ZnPb2HgTe4 (#12) / r2SCAN / lowest zone-center optical phonon frequency (negative if imaginary): -43.29 cm^-1
YPtGe3 (I4mm) / r2SCAN / theoretical density: 8.576 g/cc / average nearest-neighbour interatomic distance: 2.592 Å / length of lattice vector a: 4.453 Å / c: 9.803 Å / average of the 17 shortest interatomic distances from the Y site: 3.350 Å
Au2ScInSi2 (#187) / r2SCAN / volume: 18.3 Å³/atom
Al2B4AsP5 (Cm) / PBEsol (remark: doubtful: it relaxed to a cell whose proportions differ from the given one's by over 8%) / volume: 14.6 Å³/atom
AlCoMn2 (#216), +0.5% uniaxial strain along [001] / r2SCAN / max. atomic spin moment m_s: 3.664 μB / E_strained − E_unstrained: 0.064 meV per atom / σ (uniaxial, tension positive): 0.139 GPa
InY2La (#123) / HSE06 / N(E) within ~0.2 eV of E_F: 0.896 states/eV per atom / Fermi velocity averaged over the Fermi surface: 3.072 10⁵ m/s
Ti4RuCu (P4/mmm), on the lattice of Ti4RuAg / LDA / N(E) within ~0.2 eV of E_F: 0.665 states/eV per atom
Al2GaInSb2As2 (#8), +2.4% uniaxial strain along [010] / M06-2X / theoretical E_g: 3.35 eV
ZrIn2F6 (#12), +2% uniaxial strain along [100] / PET-MAD-S 1.6 (machine-learned potential) / volume: 19.6 Å³/atom
CdZnBeTe3 (#9) / SevenNet-0 (machine-learned potential) / formation energy from the elements: -0.44 eV/atom
ordered Mg0.5Zn0.5S (#160), -4.5% biaxial strain in the (0001) plane, other dimensions held / r2SCAN / theoretical E_g: 3.39 eV
Hf3Ru2Fe (P4/mmm) / PBEsol / elastic stiffness coefficient c13: 116.4 GPa / elastic stiffness coefficient c33: 383.1 GPa / elastic stiffness coefficient c44: 74.33 GPa / max. atomic spin moment m_s: 0.324 μB / Poisson's ratio (Voigt–Reuss–Hill average): 0.299 / aggregate compressional wave velocity V_P: 4.904 km/s
gamma-Ge3N4 (Fd-3m), -1% uniaxial strain along [001] / GW (G0W0@HSE06) / theoretical E_g: 3.53 eV
CrFe4Pd (F-43m) / HSE06 / bulk modulus: 129 GPa
AlIrTaLi (#216) / r2SCAN / length of lattice vector a: 6.128 Å / theoretical density: 11.75 g/cc / average nearest-neighbour interatomic distance: 2.654 Å / shortest bond length from Al to its first coordination sphere: 2.654 Å / longest Al–X distance (X = first-shell neighbor): 2.654 Å
3R-WS2 (#160), +2.4% uniaxial strain along [1-100] / r2SCAN+D3(BJ) / lowest zone-center optical phonon frequency (negative if imaginary): 294.0 cm^-1 / mean κ_lat (T = 300 K): 118.6 W m⁻¹ K⁻¹ / lattice thermal conductivity perpendicular to the c axis at 300 K: 176.2 W m⁻¹ K⁻¹ / κ_l,avg (300 K, no isotope scattering): 156.8 W m⁻¹ K⁻¹; vs measured: unstrained WS2 (P63/mmc): thermal conductivity = 53 W/(m K) (bilayer), thermal conductivity = 124 W/(m K) (in the basal plane, 295 K)